Computed values

Q: What does HSE06@PBE give for orthorhombic In$_6$P$_5$As (C222, #21)?
A: The calculated direct gap E$_g$,dir is 1.044 eV.

Q: What does SevenNet-l3i5 (machine-learned potential) give for cubic BaTiO3 (Pm-3m) (-2.4% uniaxial strain along [110])?
A: The energy difference ΔE with respect to the unstrained lattice is 6.232 meV atom⁻¹ and the stress along the uniaxial loading direction (positive for tension) is -6.399 GPa.

Task: estimate the GGA-PBEsol result for tetragonal Al$_2$Co (P4/mmm, #123).
Answer: V/N 14.7 Å³/atom

Task: estimate the SevenNet-0 (machine-learned potential) result for tetragonal Sr$_2$TiNbO$_6$ (P4/mmm, #123).
Answer: polycrystalline shear modulus in the Voigt-Reuss-Hill approximation 78.26 GPa, VRH Young's modulus 202.3 GPa, C11 263.0 GPa, C12 123.8 GPa, C13 98.45 GPa and C33 295.9 GPa

Task: estimate the GGA-PBE result for orthorhombic ZnCdNb$_2$O$_7$ (Imma, #74) (remark: doubtful: it includes the strain energy of another functional's geometry).
Answer: E$_f$ -2.23 eV atom⁻¹

Q: What does rev-vdW-DF2 give for hexagonal ScBN$_2$ (P$\bar{6}$m2, #187)?
A: The minimum optical phonon frequency ω$_{min}$ at the Γ point (imaginary modes negative) is -448.4 1/cm.

Q: What does r²SCAN give for rhombohedral Ti$_4$Co$_7$Ge$_3$Si$_3$ (R3m, #160) (-3% biaxial strain in the (0001) plane, other dimensions held) (remark: doubtful: the average over energy may be far from the value at the Fermi level itself, and can even change the other way)?
A: The density of states N(E) averaged over approximately E$_F$ ± 0.4 eV is 0.689 states/eV per atom.

Q: What does GGA-PBEsol give for monoclinic ordered IrNi$_3$Ge$_{0.5}$Si$_{3.5}$ (Pm, #6)?
A: The V/N is 12.7 Å³/atom.

Q: What does PET-OMAD-S (machine-learned potential) give for hexagonal ordered Hf$_{0.5}$Zr$_{0.5}$N (P$\bar{6}$m2, #187) (-1% biaxial strain in the (0001) plane)?
A: The V/N is 11.4 Å³/atom.

Task: estimate the DFT-LDA result for 1T-TiSe2 (P-3m1) (+1% biaxial strain in the (0001) plane).
Answer: calculated E$_g$ 0.00 eV
Experiment gives unstrained TiSe2 (1T, normal state (1x1x1), P-3m1) a band gap of 0.08 eV (300 K, ARPES).

Task: estimate the GGA-PBEsol result for ZnSiN2 (R3m) (-0.8% biaxial strain in the (0001) plane).
Answer: energy difference ΔE with respect to the unstrained lattice 1.817 meV atom⁻¹ and avg. in-plane stress (+ = tension) -3.345 GPa

Q: What does DFT-LDA give for rhombohedral CoPd (R$\bar{3}$m, #166)?
A: The net magnetization is 1.08 μB per atom.
Measurements on CoPd (alloy, Fm-3m) find a saturation moment per atom of 1.165 μB (magnetic induction).